{"formula": "BiI", "sg": "No. 216", "xc": "r2SCAN+D3(BJ)", "volume [Å3/atom]": 51.7, "measured": "BiI (C2/m): volume 39.78 Å³/atom (diffraction)"}
{"formula": "Ti2TaSn", "sg": "No. 131", "case": "+1% biaxial strain in the (001) plane", "xc": "r2SCAN+SOC", "theoretical energy band gap [eV]": 0.00}
{"formula": "Mg5TeSe4", "sg": "No. 71", "case": "+1% biaxial strain in the (100) plane", "xc": "GW (G0W0@r2SCAN)", "theoretical direct band gap [eV]": 1.994}
{"formula": "VCu3", "sg": "No. 225", "xc": "PET-OMat-S (machine-learned potential)", "polycrystalline shear modulus in the Voigt-Reuss-Hill approximation [GPa]": 51.27, "Young's modulus E in the Hill approximation [GPa]": 138.8, "C11 [GPa]": 275.8, "C12 [GPa]": 48.45, "C13 [GPa]": 148.6, "C33 [GPa]": 176.5}
{"formula": "GaAl3P3As", "sg": "No. 160", "xc": "MACE-MPA-0 (machine-learned potential)", "polycrystalline shear modulus in the Voigt-Reuss-Hill approximation [GPa]": 42.69, "Young's modulus E in the Hill approximation [GPa]": 110.6, "C11 [GPa]": 157.0, "C12 [GPa]": 61.57, "C13 [GPa]": 51.26, "C33 [GPa]": 167.8}
{"formula": "Rb2SiSb2", "sg": "No. 72", "case": "-0.5% biaxial strain in the (010) plane", "xc": "SOGGA", "volume [Å3/atom]": 37.5}
{"formula": "SrLaSn4", "sg": "No. 10", "xc": "BEEF-vdW", "remark": "doubtful: it relaxed to a cell whose proportions differ from the given one's by over 8%", "ΔEf [eV atom⁻¹]": -0.47}
{"formula": "TaNi6Cd", "sg": "No. 123", "xc": "LAK", "D(E) averaged from about 0.2 eV below to about 0.2 eV above EF [states/eV per atom]": 0.879}
{"formula": "La2Mg6SiGe", "sg": "No. 38", "xc": "HSE06", "theoretical energy band gap [eV]": 0.00}
{"formula": "TaPt6Sn", "sg": "No. 123", "case": "-3% biaxial strain in the (001) plane", "xc": "PBEsol", "D(E) averaged from about 0.2 eV below to about 0.2 eV above EF [states/eV per atom]": 0.599, "E_strain [meV/atom]": 34.07, "mean biaxial stress (tension positive) [GPa]": -12.24}
{"formula": "C10H6S2", "sg": "P-1", "case": "at 4 GPa", "xc": "r2SCAN+D3(BJ)", "unit cell dimension a [Å]": 5.468, "b-axis lattice constant [Å]": 6.891, "cell length c [Å]": 9.155, "crystallographic density Dx [g/cc]": 1.880, "⟨dNN⟩ [Å]": 1.217, "distance from hydrogen to the closest atom in its first coordination shell [Å]": 1.073}
{"formula": "In8Sb2AsP3", "sg": "No. 6", "xc": "HSE06", "D(E) averaged from about 0.4 eV below to about 0.4 eV above EF [states/eV per atom]": 0.280}
{"formula": "Bi-IV", "case": "-3% uniaxial strain along [010], other dimensions held", "xc": "PBEsol+D3(BJ)", "D(E) averaged from about 0.2 eV below to about 0.2 eV above EF [states/eV per atom]": 0.549}
{"formula": "Cs2HfF4Br2", "sg": "No. 12", "xc": "TM", "remark": "doubtful: it relaxed to a cell whose proportions differ from the given one's by over 8%", "ΔEf [eV atom⁻¹]": -2.97}
{"formula": "zinc-blende BeTe", "case": "-2.4% uniaxial strain along [110]", "xc": "WC", "hole effective mass (harmonic mean over directions) [m₀]": 0.277}
{"formula": "TaRhAu", "sg": "No. 107", "case": "-3.6% biaxial strain in the (001) plane, other dimensions held", "xc": "PBEsol", "spectral reflectance at 589 nm [%]": 46.00, "589 nm refractive index": 4.579, "Im(ñ) at 589 nm": 1.673, "193 nm refractive index": 1.589, "Im(ñ) at 193 nm": 2.455}
{"formula": "Cs2Hg2Br2I3Cl", "sg": "No. 6", "case": "+0.8% uniaxial strain along [001]", "xc": "evGW0@r2SCAN", "theoretical energy band gap [eV]": 4.27}
{"formula": "TaW3S5Te3", "sg": "No. 156", "case": "-1.5% biaxial strain in the (0001) plane", "xc": "r2SCAN+D3(BJ)", "volume [Å3/atom]": 20.4}
{"formula": "Al3B4N6As", "sg": "No. 160", "xc": "PBEsol", "volume [Å3/atom]": 8.9}
{"formula": "VPtS4", "sg": "No. 164", "xc": "r2SCAN+rVV10", "magnetic moment per atom [μB/atom]": 0.17}
{"formula": "Sn4Pb4SeSTe6", "sg": "No. 2", "xc": "r²SCAN", "ΔEf [eV atom⁻¹]": -0.40}
{"formula": "Fe7Co5PtNi", "sg": "No. 99", "case": "at 10 GPa", "xc": "EAM (force field)", "volume [Å3/atom]": 10.9}
{"formula": "In3Y4BN8", "sg": "No. 156", "case": "at 10 GPa", "xc": "PBEsol", "hole effective mass (harmonic mean over directions) [m₀]": 4.463}
{"formula": "RbGeCl3", "sg": "Amm2", "xc": "WC", "remark": "doubtful: it includes the strain energy of another functional's geometry", "total-energy difference E − E_R-3 [meV/atom]": -57.59}